HSE06 run on Al4NiCo5Ti2 [#139], uniaxial strain ∥ [001]: +0.5% finished: calculated bandgap = 0.00 eV
PBEsol run on Cd2GaZr [#139] finished: electronic DOS in a window of about ±0.2 eV centered on the Fermi energy = 0.700 states/eV per atom, average Fermi velocity = 4.844 10⁵ m/s
PBEsol run on MnFe2SiGe [Pmm2] finished: average volume per atom = 12.3 A^3/atom
PBEsol run on Zn3MgS4 [#156] (remark: without LO-TO splitting) finished: highest phonon wavenumber at q = 0 (without LO–TO splitting) = 390 cm^-1
r²SCAN run on In5AsAlP7 [#160], -3% (0001) biaxial strain finished: average volume per atom = 23.5 A^3/atom
LDA run on Pb4N2Se [#63] (remark: doubtful: it includes the strain energy of another functional's geometry) finished: ΔH_f = 0.10 eV per atom
PBEsol run on CrP [Cmcm] finished: average volume per atom = 11.5 A^3/atom [experimental value: CrP (Pnma): volume 12.47 Å³/atom (diffraction)]
PBEsol run on Ti3Cu4 [I4/mmm], -0.75% uniaxial strain along [110] finished: average volume per atom = 13.4 A^3/atom [experimental value: unstrained Ti3Cu4 (I4/mmm): volume 13.86 Å³/atom (diffraction)]
PET-MAD-S 1.6 (machine-learned potential) run on GaAl7P2As6 [#25] (remark: without LO-TO splitting) finished: highest phonon wavenumber at q = 0 (without LO–TO splitting) = 435 cm^-1
PBEsol run on GeC [#156], at a pressure of 6 GPa finished: average electron effective mass = 0.46 m₀
PBEsol run on HgPb2S3 [#71] finished: calculated bandgap = 0.00 eV
r²SCAN run on FeBi2TiO6 [#148], (0001)-plane biaxial strain: +3%, cell clamped out of plane finished: maximum local spin moment = 3.673 Bohr magnetons, E(ε) − E(0) = 20.38 meV atom⁻¹, direction-averaged in-plane stress σ_ip (positive for tension) = 8.483 GPa
PBEsol run on HgGeSe [#31] finished: average volume per atom = 24.9 A^3/atom
PBEsol run on RuTi3 [#223] finished: minimum optical phonon frequency ω_min at the Γ point (imaginary modes negative) = 72.56 cm^-1, R at 589 nm = 68.86 %, n at 589 nm = 3.104, imaginary refractive index (589 nm) = 4.799, n at 193 nm = 0.885, imaginary refractive index (193 nm) = 2.635
MACE-MPA-0 (machine-learned potential) run on Sn4AuCuZrHf [#25] finished: ΔH_f = -0.30 eV per atom
r²SCAN run on Cu2PbO2 [#141] finished: mass density = 8.103 g/cc, average nearest-neighbor distance ⟨d_NN⟩ = 1.968 Å, a = 5.500 Å, unit cell dimension c = 9.926 Å, ⟨d_NN⟩ (Pb site, 6-fold coordination) = 2.671 Å
LDA run on FeBi2MnO6 [#148] finished: net magnetic moment μ = 0.70 Bohr magnetons per atom
r²SCAN run on GaCdPd10As2 [#47], +0.5% (100) biaxial strain finished: distance from Cd to its farthest first-shell neighbor = 2.894 Å, strain component in the direction normal to (100) = -0.606 %
AM05 run on SrBr2 [#194] finished: ΔH_f = -2.32 eV per atom [experimental value: SrBr2 (P4/n): formation enthalpy -717.6 kJ/mol (298 K)]
LDA run on Li2Co5Fe [#139] finished: average volume per atom = 10.2 A^3/atom
rev-vdW-DF2 run on MoTaS2Se2 [P-6m2] finished: ΔH_f = -0.94 eV per atom
rVV10 run on C12H12N2Te2 [P-1], +1.5% uniaxial strain along [001] finished: directionally averaged hole effective mass (harmonic mean) = 1.117 m₀, E(ε) − E(0) = 0.074 meV atom⁻¹, uniaxial stress σ (positive in tension) = 0.106 GPa
r²SCAN run on CuAg [#123] finished: average volume per atom = 14.5 A^3/atom
HSE06 run on In9Au3SrBa2 [#42] (remark: doubtful: it includes the strain energy of another functional's geometry) finished: ΔH_f = -0.53 eV per atom